Computed values

* cubic manganese copper telluride MnCu<sub>3</sub>Te<sub>4</sub> (P-43m, #215): LDA bulk modulus B 36 GPa
* tetragonal V<sub>5</sub>Pd<sub>2</sub> intermetallic (I4/mmm, #139): PET-OMat-S (machine-learned potential) bulk modulus B 171 GPa
* rhombohedral HoOF: SevenNet-0 (machine-learned potential) bulk modulus B 130 GPa
* tetragonal magnesium zinc copper nitride MgZnCu<sub>2</sub>N (P4/mmm, #123): MACE-MPA-0 (machine-learned potential) (remark: doubtful: it relaxed to a cell whose proportions differ from the given one's by over 8%) bulk modulus B 89 GPa
* tetragonal cadmium aluminum telluride CdAl<sub>2</sub>Te<sub>4</sub> (P-42m, #111): HSE06 bulk modulus B 33 GPa
* trigonal HgZn<sub>5</sub>S<sub>5</sub>Se (P3m1, #156): Stillinger-Weber (force field) bulk modulus B 82 GPa
* tetragonal NiCo<sub>6</sub>Al intermetallic (P4/mmm, #123): r2SCAN bulk modulus B 181 GPa
* hexagonal lutetium silver oxide LuAgO<sub>2</sub> (P6<sub>3</sub>/mmc, #194): BEEF-vdW bulk modulus B 104 GPa
* orthorhombic CaZrO3 (Pnma): rigid-ion Morse (force field) bulk modulus B 176 GPa [measured: bulk modulus = 154 GPa (high-pressure diffraction)]
* VFeCoPd (Pmmm): r2SCAN (remark: doubtful) bulk modulus B 163 GPa
* orthorhombic ordered HfSn<sub>0.5</sub>Ge<sub>0.5</sub>O<sub>4</sub> (Cmmm, #65): PBEsol bulk modulus B 217 GPa
* NaTaO2 (P63/mmc): PBEsol bulk modulus B 166 GPa
* monoclinic Rh<sub>8</sub>AgAu intermetallic (P2/m, #10): PBEsol bulk modulus B 252 GPa
* rhombohedral ordered Hg<sub>0.4</sub>Zn<sub>0.6</sub>Se<sub>0.8</sub>Te<sub>0.2</sub> (R3m, #160): SevenNet-l3i5 (machine-learned potential) bulk modulus B 48 GPa
* cubic yttrium iridium silicide Y<sub>4</sub>Ir<sub>7</sub>Si<sub>6</sub> (Im-3m, #229): r2SCAN bulk modulus B 175 GPa
* Li2Sn2Se3 (C2/m): PBEsol bulk modulus B 25 GPa